Computed values

Q: What does PBEsol give for orthorhombic Nb₂TaN₅ (Cmc2₁, #36) (remark: doubtful)?
A: The average ε∞ is 12.69 and the mean long-wavelength refractive index is 3.563.

Q: What does LDA+U give for Sr2FeO2F2 (I4/mmm)?
A: The net spin moment is 0.57 Bohr magnetons per atom.

Q: What does r2SCAN+rVV10 give for TlGaSSe (C2/m) (+3% uniaxial strain along [100])?
A: The unit-cell parameter a is 11.05 angstrom, the b is 3.892 angstrom, the c-axis lattice parameter is 9.657 angstrom, the crystal density is 6.575 g/cm3, the avg. NN distance rNN is 2.545 angstrom and the shortest bond length from Se to its first coordination sphere is 2.674 angstrom.

Task: estimate the EAM (force field) result for orthorhombic AlPtTa (Imma, #74).
Answer: lowest ω_opt(Γ) (< 0 if imaginary) -53.04 cm⁻¹

Q: What does MACE-MPA-0 (machine-learned potential) give for PdCu4Sb (F-43m) (at 4 GPa) (remark: without LO-TO splitting)?
A: The highest Γ-point phonon frequency is 307 cm⁻¹.

Q: What does rVV10 give for monoclinic Bi₂GaInS₂ (Cm, #8) (+2.25% shear strain between [001] and [010]) (remark: without LO-TO splitting)?
A: The highest Γ-point phonon frequency is 260 cm⁻¹.

As measured, LiO (P63/mmc) at ambient pressure has a volume of 8.37 Å³/atom (diffraction).
Q: What does AM05 give for hexagonal LiO (P6̄2m, #189) (at 9 GPa)?
A: The mean atomic volume is 7.6 Å^3/atom.

Q: What does rVV10 give for monoclinic CuCN₂ (P2₁/c, #14)?
A: The aggregate shear-wave velocity VS is 2.770 km/s and the Debye temperature from elastic wave velocities is 421.4 K.